## Y2Ag3Cd3 in No. 160
r²SCAN results
theoretical bandgap energy: 0.00 eV

## Mg3Zn4 in No. 176
r²SCAN results
D(EF): 0.24 per eV per atom

## SnMoF6 in C2/m
r²SCAN+U results
crystal density: 3.65 g/cm³

## Co(NH3)2Cl2 in No. 12
r²SCAN+U+rVV10 results
Co 3d orbital occupancy per atom: 7.2
cobalt 3d band centre (filled states only, valence band top at zero): -2.69 eV
N 2p orbital occupancy per atom: 4.3
nitrogen 2p band centre (filled states only, valence band top at zero): -5.46 eV
H 1s orbital occupancy per atom: 0.5
hydrogen 1s band centre (filled states only, valence band top at zero): -6.69 eV

## Pt3AlB in No. 167
r²SCAN results
Pt 5d orbital occupancy per atom: 8.9
occupied Pt 5d band centre relative to EF: -4.31 eV
Al 3p orbital occupancy per atom: 2.1
occupied Al 3p band centre relative to EF: -5.04 eV
B 2p orbital occupancy per atom: 2.5
occupied B 2p band centre relative to EF: -5.59 eV

## C20H26O16Zn2 in P-1
r²SCAN+rVV10 results
stiffness coefficient c45: 3.9 GPa
stiffness coefficient c46: 8.2 GPa
stiffness coefficient c56: 1.5 GPa

## Cu3Au3Zn8 in No. 2
r²SCAN results
average Bader charge of Cu: -0.01 e
average Bader charge of Au: -0.66 e
average Bader charge of Zn: 0.25 e

## CaMgZn11 in C2/m
r²SCAN results
mean Ca Bader volume: 14.0 Å^3
mean Mg Bader volume: 5.8 Å^3
mean Zn Bader volume: 17.0 Å^3

## NiRh9Ir2 in No. 123
r²SCAN results
largest sphere-integrated spin magnetic moment: 0.90 Bohr magnetons

## AgAsSeO6 in No. 149
HSE results
theoretical Eg^dir: 2.78 eV
theoretical band gap in the presence of spin-orbit coupling: 1.97 eV

## Sc5NiPd4 in No. 123
r²SCAN results
ρλ along the worst axis: 9.50 ×10⁻¹⁶ Ω m²

## SrPtSn3 in No. 107
r²SCAN results
wavelength of the reflectance dip: 700 nm
reflectivity at the dip wavelength: 52 %

## BiZnIn2O6 in No. 146
r²SCAN results
mean atomic volume: 12.8 A^3/atom

## cadmium(II) selenide in No. 223
r²SCAN+rVV10 results
mean atomic volume: 35.4 A^3/atom
experiment: CdSe (P63mc): volume = 28.05 Å³/atom (diffraction)

## La4Rh7Ga6 in No. 229
r²SCAN results
Rh–Ga nearest-neighbor distance: 2.60 Å
La–Rh nearest-neighbor distance: 3.05 Å

## CoInSb in No. 216
r²SCAN results
wavelength of the reflectance dip: 450 nm
reflectivity at the dip wavelength: 38 %

## ordered Mg2IrSn0.5Ge0.5 in No. 187
r²SCAN results
ωp: 4.85 eV
root-mean-square Fermi velocity: 6.93 ×10⁵ m/s
λ × ρ0: 16.6 ×10⁻¹⁶ Ω m²
smallest intraband plasma frequency: 1.89 eV
max. plasma freq.: 5.79 eV
electrical resistivity times electron mean free path (ρ·λ) for transport along the best axis: 12.3 ×10⁻¹⁶ Ω m²

## Rb3Pm3PaS8 in No. 166
r²SCAN+rVV10 results
Pa–S nearest-neighbor distance: 2.75 Å
Pm–S nearest-neighbor distance: 2.83 Å
Rb–S nearest-neighbor distance: 3.34 Å

## Rb5AsS4F2 in No. 38
r²SCAN+rVV10 results
As–S nearest-neighbor distance: 2.17 Å
Rb–F nearest-neighbor distance: 2.66 Å

## CrSb3(PO4)6 in No. 146
HSE results
theoretical Eg^dir: 4.16 eV
theoretical band gap in the presence of spin-orbit coupling: 4.11 eV

## HfNiAs in No. 187
r²SCAN results
ε2 at 3 eV excluding the intraband (Drude) term: 12
ε2 at 5 eV excluding the intraband (Drude) term: 12

## K2Sb2Te3Se in P1
r²SCAN+rVV10 results
tellurium 5s band centre (filled states only, valence band top at zero): -10.20 eV
Te 5p orbital occupancy per atom: 4.6
tellurium 5p band centre (filled states only, valence band top at zero): -1.55 eV
Se 4p orbital occupancy per atom: 4.7
selenium 4p band centre (filled states only, valence band top at zero): -1.87 eV

## PbZnIn2Br6 in No. 148
r²SCAN+rVV10 results
formation energy from the elements: -0.84 eV/atom

## BaLaPd2Ga2 in No. 164
r²SCAN results
absolute value of eQV_zz/h at the lanthanum nucleus: 27.3 MHz
highest ν_NQR(La): 5.86 MHz
Vzz(Pd): 10.6 ×10²¹ V/m²
(Vxx − Vyy)/Vzz at the Pd site: 0.00
absolute value of eQV_zz/h at the palladium nucleus: 169 MHz
highest ν_NQR(Pd): 50.6 MHz

## SrTeSe2 in Pm
r²SCAN+rVV10 results
electron effective mass at 4° from the normal to the bc plane: 0.32 m_0
me* along b: 0.66 m_0
electron effective mass along a direction 4° from [001]: 1.1 m_0

## C12H28B10Si2 in No. 12
r²SCAN+rVV10 results
formation energy from the elements: -0.09 eV/atom

## Cu[B(OH)4]Cl in No. 85
r²SCAN+U results
E_hull: 1 meV/atom
crystal density: 2.78 g/cm³
experiment: density = 2.81 g/cm³ (bandylite)

## ordered MgIn0.5Ga2.5 in No. 55
r²SCAN results
D(EF): 0.32 per eV per atom

## LaPd2Au in No. 51
r²SCAN results
mean La Bader volume: 21.1 Å^3
mean Pd Bader volume: 17.8 Å^3
mean Au Bader volume: 25.6 Å^3

## potassium hexafluoroplatinate(V) in No. 166
r²SCAN results
Pt–F nearest-neighbor distance: 1.90 Å
K–F nearest-neighbor distance: 2.81 Å

## LaVSe3 in No. 62
r²SCAN results
formation energy from the elements: -1.67 eV/atom

## Ag5Mg3F12 in No. 189
r²SCAN results
D(EF): 0.42 per eV per atom